First-principles data

Compound	Symmetry	System	Method	Remark	Result	measured
TaVGe	Imma	-2.4% uniaxial strain along [100]	LDA	-	DOS within ~0.2 eV of EF 0.732 states/eV per atom	-
TiNb2Ga3	Cmmm	on the lattice of TiV2Ga3	PBEsol	-	DOS within ~0.2 eV of EF 0.349 states/eV per atom; arithmetic mean of the Voigt and Reuss shear moduli 77.73 GPa; isotropic Young's modulus in the Voigt–Reuss–Hill (VRH) scheme 210.5 GPa; Hill-averaged Poisson ratio 0.354; speed of sound (longitudinal, polycrystalline) 6.267 km s⁻¹; polycrystalline transverse sound velocity 2.979 km s⁻¹	-
orthorhombic AlNiRhMn	Pmmm, no. 47	constrained to the MnRhNiGa lattice	LDA	-	DOS within ~0.2 eV of EF 0.446 states/eV per atom; average Fermi velocity 4.016 10⁵ m/s; spin polarization P close to the Fermi level 11.42 %; maximum local spin moment 3.341 μB; magnetocrystalline anisotropy K per atom (K > 0 for an easy axis) -0.102 meV atom⁻¹; magneto-crystalline anisotropy energy (MAE) per volume (positive values favour an easy axis) -1.334 MJ/m³	-
orthorhombic SnInAl2Cu2Sc2	Cmmm, no. 65	under biaxial strain of +0.75% in the (100) plane	r²SCAN+SOC	-	DOS within ~0.2 eV of EF 0.425 states/eV per atom	-
cubic SnMn3	Fm-3m, no. 225	uniaxial [001] strain of -4.5%	rVV10	not the ground state; doubtful	DOS within ~0.2 eV of EF 0.718 states/eV per atom; average Fermi velocity 1.945 10⁵ m/s; spin polarization P close to the Fermi level 94.16 %; maximum local spin moment 2.997 μB; magnetocrystalline anisotropy K per atom (K > 0 for an easy axis) -0.038 meV atom⁻¹; magneto-crystalline anisotropy energy (MAE) per volume (positive values favour an easy axis) -0.442 MJ/m³	unstrained SnMn3 (phase not stated): ordered moment 3 μB (for Mn, approximate, non-collinear 120 degree order)
tetragonal Zn5RuSc	P4/mmm, no. 123	under biaxial strain of +2.4% in the (001) plane	LDA	-	DOS within ~0.2 eV of EF 0.627 states/eV per atom	-
orthorhombic NiRu3Zr2Si2Ge	Amm2, no. 38	-	r2SCAN	-	DOS within ~0.2 eV of EF 0.586 states/eV per atom	-
orthorhombic Al4NP2Sb	Pmm2, no. 25	constrained to the Ga4NP2Sb lattice	v2-sregTM	-	DOS within ~0.2 eV of EF 0.105 states/eV per atom	-
monoclinic RuO2	C2/m, no. 12	under biaxial strain of +1% in the (001) plane	PBEsol	-	DOS within ~0.2 eV of EF 0.545 states/eV per atom; strain-induced change in total energy 1.466 meV atom⁻¹; average in-plane normal stress (+ tensile, − compressive) 2.266 GPa	-
CaPt2ZnGe	P4/nmm	on the lattice of CaPt2ZnSi	r²SCAN+D3(BJ)	-	DOS within ~0.2 eV of EF 0.449 states/eV per atom	-
monoclinic ordered Zr0.5Ti0.5Ge0.5Si1.5	C2, no. 5	uniaxial [001] strain of +1.2%	PBEsol	-	DOS within ~0.2 eV of EF 0.361 states/eV per atom; strain-induced change in total energy 1.809 meV atom⁻¹; stress along the uniaxial loading direction (positive for tension) 3.337 GPa	-
Cu2Al3	P-3m1	-	SCAN	-	DOS within ~0.2 eV of EF 0.236 states/eV per atom	-
trigonal Nb3HfC2P2	P3m1, no. 156	-	AM05	-	DOS within ~0.2 eV of EF 0.245 states/eV per atom	-
tetragonal Ru3CuNi2Pt2	I4mm, no. 107	-	WC	-	DOS within ~0.2 eV of EF 1.453 states/eV per atom	-
AlMn2B2 MAB phase	-	under biaxial strain of +1.2% in the (001) plane	PBEsol	-	DOS within ~0.2 eV of EF 0.546 states/eV per atom; spin polarization P close to the Fermi level 17.67 %; maximum local spin moment 0.400 μB; strain-induced change in total energy 4.326 meV atom⁻¹; average in-plane normal stress (+ tensile, − compressive) 6.349 GPa	unstrained AlMn2B2 (Cmmm): ordered moment 0.71 μB (for Mn, 1.6 K, neutron powder diffraction)
AgNi2InSb	P3m1	-	mBEEF	-	DOS within ~0.2 eV of EF 0.339 states/eV per atom	-